PBEsol gives tetragonal MgBeSi2P4 (I-4) a volume of 18.6 Å³/atom.
rev-vdW-DF2 gives tetragonal carbon dioxide (P42/mnm) (at 4 GPa) a volume of 11.4 Å³/atom. Experimentally, CO2 (Pa-3) at ambient pressure has a volume of 14.82 Å³/atom (150 K, diffraction).
HSE06 predicts that HfTi3C3Si (R3m) (+0.5% uniaxial strain along [0001]) has a volume of 12.2 Å³/atom.
MACE-MPA-0 (machine-learned potential) gives Fe6InGe (P4/mmm) a volume of 13.1 Å³/atom.
r2SCAN predicts that tetragonal ordered Cs0.5K0.5TlSe2 (I422) (I422 order with 100% unlike pairs) has a volume of 32.5 Å³/atom.
LDA predicts that rhombohedral Ir3Ni (R-3m) has a volume of 13.0 Å³/atom.
GFN1-xTB (tight binding) predicts that 1T-NbSe2 (P-3m1) (-2.4% uniaxial strain along [1-100]) has a volume of 17.1 Å³/atom. Experiment gives unstrained NbSe2 (P-6m2) a volume of 22.24 Å³/atom (diffraction).
PBEsol gives Sn4Si3Ge (P3m1) a volume of 27.2 Å³/atom.